Within PBEsol, cesium peroxide [Immm, No. 71] (+1% (100) biaxial strain) (remark: without LO-TO splitting) is found to have a highest Γ-point phonon frequency of 833 cm-1. Measurements on unstrained CsO (Immm) find a highest zone-centre phonon of 742 cm⁻¹ (by Raman scattering).
Within PBE, magnesium stannide [Fm-3m, No. 225] (with the lattice vectors of Mg2Pb) is found to have a mean density of states in a window of roughly ±0.2 eV centred on EF of 0.105 states/eV per atom.
Within HSE03, ordered GaP0.25Sb0.75 [P-4m2, No. 115] (with the lattice vectors of In4PSb3) is found to have a calculated E_gap of 0.0 eV.
Within SevenNet-l3i5 (machine-learned potential), ordered Cd0.4Zn0.6O [Imm2, No. 44] is found to have an E_f of -1.2 eV/atom.
Within PBEsol, pyrite platinum diphosphide (remark: without LO-TO splitting) is found to have a highest Γ-point phonon frequency of 496 cm-1.
Ni6PtFe [P4/mmm, No. 123] was studied in EAM (force field), where its volume equals 11 Å³ per atom.
CdMg2CoO4 [Pm] was studied in PBEsol, where its volume equals 13 Å³ per atom.
Within MACE-MPA-0 (machine-learned potential), Zr3Sr2BaO9 [Cmmm, No. 65] is found to have a volume of 15 Å³ per atom.
ZnPbSSe [P-6m2, No. 187] was studied in HSE06, where its calculated E_gap equals 0.0 eV.
Co3TaCu2 [Cm, No. 8] was studied in r²SCAN (remark: doubtful: it includes the strain energy of another functional's geometry), where its E_f equals 0.2 eV/atom.
Al2GaInO6 [R3, No. 146] (-3.6% (0001) biaxial strain) was studied in LDA, where its volume equals 9 Å³ per atom.
Sn2ZnMgO6 [R3, No. 146] was studied in PBEsol, where its E_f equals -1.9 eV/atom.
Within revPBE, beta-Pd3Mg [Pm-3m] (remark: doubtful) is found to have a mean magnitude of the group velocity on the Fermi surface of 3.460 10⁵ m/s.
Fe [I4/mmm] (+2.4% biaxial strain in the (001) plane, other dimensions held) was studied in EAM (force field), where its highest Γ-point phonon frequency of the simulation cell equals 235.5 cm-1.
nickel trialuminide [R-3m, No. 166] (under biaxial strain of +1.5% in the (0001) plane, other dimensions fixed) was studied in LDA, where its calculated E_gap equals 0.0 eV. When unstrained NiAl3 (Pnma) is measured, the band gap is 0 eV (metallic, no gap).
Within HSE06, a sheet of Hf2S2SeTe (remark: doubtful: the step to a band edge, which was taken from another method's bands, may not hold here) is found to have an electron affinity (EA) of 4.7 eV.